DFT results

ordered V5Sn1.5Si1.5 (P-62m), -3.6% biaxial strain parallel to (10-10); LDA (VWN); D(E) averaged from about 0.4 eV below to about 0.4 eV above EF 0.806 states/eV per atom
Sr3Ge2As4 (P2_1/c); PET-MAD-S 1.6 (machine-learned potential); V/N 27.6 Å^3/atom; vs lab value: volume = 27.21 Å³/atom (diffraction)
Au (Fm-3m); DFT (PBEsol); elastic modulus C44 34.99 GPa; vs lab value: C44 = 42 GPa (cubic, single crystal, 296.5 K)
CuPbAs (P4_2/mmc); SevenNet-0 (machine-learned potential); V/N 27.5 Å^3/atom
BaCdPF (P4/nmm); DFT (PBEsol); direction-averaged hole mass mh (harmonic mean) 0.432 m₀
NiAs-type PtSn; DFT (PBEsol); V/N 20.0 Å^3/atom; vs lab value: volume = 19.78 Å³/atom (diffraction)
CdSnO3 (C2/m); DFT (PBE); computed energy band gap 0.52 eV; vs lab value: CdSnO3 (perovskite): band gap = 3.0 eV
Mg2GeSiO6 (Cc), +4.5% shear deformation between [100] and [010]; SevenNet-0 (machine-learned potential); E(ε) − E(0) 3.204 meV/atom; tangential stress 1.896 GPa
InGaSeTe (P3m1); PET-MAD-S 1.6 (machine-learned potential) (remark: without LO-TO splitting); top zone-centre optical mode 158 cm⁻¹
BiInNi2O6 (R3); DFT (r2SCAN); D(E) averaged from about 0.2 eV below to about 0.2 eV above EF 0.436 states/eV per atom
LiAgGeS3 (P2_1), +2% biaxial strain parallel to (001); DFT (PBE); a-axis lattice constant 6.966 angstrom; lattice parameter b 6.500 angstrom; unit-cell parameter c 6.845 angstrom; crystallographic density Dx 3.514 g cm⁻³; avg. NN distance rNN 2.317 angstrom; shortest Li–neighbor distance in the first coordination shell 2.449 angstrom
VZn3 (Pm-3m); DFT (r2SCAN) (remark: without LO-TO splitting); top zone-centre optical mode 278 cm⁻¹